- Ta2PdS6, 2D form, +1.6% biaxial strain in its plane: r²SCAN DOS within ~0.2 eV of EF 0.097 states/eV per atom
- Nb5C2N3 (R-3m), at 8 GPa: GGA-PBEsol DOS within ~0.2 eV of EF 0.425 states/eV per atom
- VPt3 (Pm-3m): GGA-PBEsol DOS within ~0.2 eV of EF 1.070 states/eV per atom, average band velocity magnitude at EF 2.665 10⁵ m/s, spin polarization P close to the Fermi level 73.10 %, largest local spin magnetic moment μ_spin 1.377 μB, Drude plasma energy ħω_p averaged over directions 4.550 eV, orientationally averaged ρλ figure of merit 8.578 10⁻¹⁶ Ω m²; vs observed: VPt3 (phase not stated): ordered moment = 1 μB (for V, 1.7 K, atomically ordered)
- L12 scandium trialuminide, at 4 GPa: LDA DOS within ~0.2 eV of EF 0.321 states/eV per atom, average band velocity magnitude at EF 7.250 10⁵ m/s
- CuPt-ordered InSb0.5As0.5: r²SCAN (remark: doubtful) DOS within ~0.2 eV of EF 0.015 states/eV per atom
- AuBi2 (Fm-3m): GGA-PBE DOS within ~0.2 eV of EF 0.275 states/eV per atom, average band velocity magnitude at EF 12.46 10⁵ m/s, G_VRH 6.51 GPa, Young's modulus (Voigt–Reuss–Hill average) 18.89 GPa, C11 85.96 GPa, C12 53.89 GPa
- SrAl4 (I4/mmm): RPBE DOS within ~0.2 eV of EF 0.249 states/eV per atom
- B1 zirconium monocarbide: LDA DOS within ~0.2 eV of EF 0.151 states/eV per atom, average band velocity magnitude at EF 5.629 10⁵ m/s
- NbMo (Cmm2): GGA-PBEsol DOS within ~0.2 eV of EF 0.631 states/eV per atom
- Sn2CSi (P3m1): GGA-PBE DOS within ~0.2 eV of EF 0.169 states/eV per atom, average band velocity magnitude at EF 3.426 10⁵ m/s
- NaCl-type aluminum arsenide: GGA-PBE DOS within ~0.2 eV of EF 0.427 states/eV per atom, average band velocity magnitude at EF 7.469 10⁵ m/s, G_VRH 31.87 GPa, Young's modulus (Voigt–Reuss–Hill average) 84.67 GPa, C11 161.0 GPa, C12 42.78 GPa; vs observed: AlAs (F-43m): shear modulus = 42.4 GPa, Young's modulus = 116 GPa
- ZrTaNb2N4 (P-6m2), +3% uniaxial strain along [0001], other dimensions held: GGA-PBEsol DOS within ~0.2 eV of EF 0.222 states/eV per atom, elastic strain energy 18.30 meV per atom, σ (uniaxial, tension positive) 18.18 GPa
- LaCu2Si2 (I4/mmm), +4.5% uniaxial strain along [110]: GGA-PBE DOS within ~0.2 eV of EF 0.299 states/eV per atom
- PtSi (Pm-3m): LDA DOS within ~0.2 eV of EF 0.324 states/eV per atom, energy difference ΔE with respect to the Pnma phase 418.1 meV per atom
- Si5C3Ge2 (Imm2), +3% biaxial strain in the (001) plane: GGA-PBEsol DOS within ~0.2 eV of EF 0.142 states/eV per atom, elastic strain energy 16.86 meV per atom, average of the two in-plane principal stresses (tension taken as positive) 6.614 GPa
- Y2V2AlSb (Amm2): GGA-PBE (remark: not the ground state) DOS within ~0.2 eV of EF 0.956 states/eV per atom, spin polarization P close to the Fermi level -4.54 %, largest local spin magnetic moment μ_spin 1.300 μB
- Al2NP (P3m1): PBE+D3(BJ) DOS within ~0.2 eV of EF 0.257 states/eV per atom
- MoPtNi (Imm2), +1% uniaxial strain along [001]: GGA-PBEsol DOS within ~0.2 eV of EF 0.669 states/eV per atom, average band velocity magnitude at EF 4.201 10⁵ m/s, elastic strain energy 1.280 meV per atom, σ (uniaxial, tension positive) 3.222 GPa
- In3Te4 (R-3m), +2.4% biaxial strain in the (0001) plane, other dimensions held: PBE+D3(BJ) DOS within ~0.2 eV of EF 0.234 states/eV per atom, elastic strain energy 10.56 meV per atom, average of the two in-plane principal stresses (tension taken as positive) 2.216 GPa
- RuNiAl2 (P4/mmm), +2% biaxial strain in the (110) plane, other dimensions held: GGA-PBE DOS within ~0.2 eV of EF 0.358 states/eV per atom, average band velocity magnitude at EF 5.210 10⁵ m/s
- rock-salt tantalum monocarbide (Fm-3m): AM05 DOS within ~0.2 eV of EF 0.312 states/eV per atom, average band velocity magnitude at EF 9.667 10⁵ m/s
- TiTa2Nb2N5 (C2/m), +2% biaxial strain in the (010) plane: GGA-PBE DOS within ~0.2 eV of EF 0.358 states/eV per atom
- ordered Sn0.125Ge0.25Si0.625 (P3m1), -1.6% biaxial strain in the (0001) plane: GFN1-xTB (tight binding) DOS within ~0.2 eV of EF 0.134 states/eV per atom, elastic strain energy 5.852 meV per atom, average of the two in-plane principal stresses (tension taken as positive) -2.470 GPa
- SrMn2As2 (P-3m1): GGA-PBEsol DOS within ~0.2 eV of EF 0.381 states/eV per atom, largest local spin magnetic moment μ_spin 3.443 μB; vs observed: ordered moment = 3.6 μB (trigonal CaAl2Si2-type, for Mn, neutron diffraction)
- Co3PdB2 (Fmm2): GGA-PBEsol DOS within ~0.2 eV of EF 1.166 states/eV per atom, spin polarization P close to the Fermi level -55.64 %, largest local spin magnetic moment μ_spin 0.914 μB
- MnBi2P2I2 (R-3m): rev-vdW-DF2 (remark: doubtful) DOS within ~0.2 eV of EF 0.153 states/eV per atom, spin polarization P close to the Fermi level -15.45 %
- BaPd2CSe (P4mm), +2% biaxial strain in the (100) plane: LDA DOS within ~0.2 eV of EF 0.365 states/eV per atom
- δ-TiH2 (Fm-3m), at 3 GPa: GGA-PBE DOS within ~0.2 eV of EF 0.572 states/eV per atom, average band velocity magnitude at EF 1.923 10⁵ m/s
- L12 Ni3Mn (Pm-3m): WC DOS within ~0.2 eV of EF 1.049 states/eV per atom, spin polarization P close to the Fermi level 8.50 %, largest local spin magnetic moment μ_spin 3.004 μB; vs observed: ordered moment = 3.18 μB (powder, for Mn, ordered, W = 0.905, neutron diffraction)
- LaAuIn (P-62m), on the lattice of LaRhIn: GGA-PBE DOS within ~0.2 eV of EF 0.428 states/eV per atom
- HfTa2C3 (I4/mmm), +1.6% uniaxial strain along [100]: WC DOS within ~0.2 eV of EF 0.286 states/eV per atom
- CoNiSnSi (P4mm), -1.5% biaxial strain in the (001) plane, other dimensions held: r²SCAN (remark: doubtful) DOS within ~0.2 eV of EF 0.503 states/eV per atom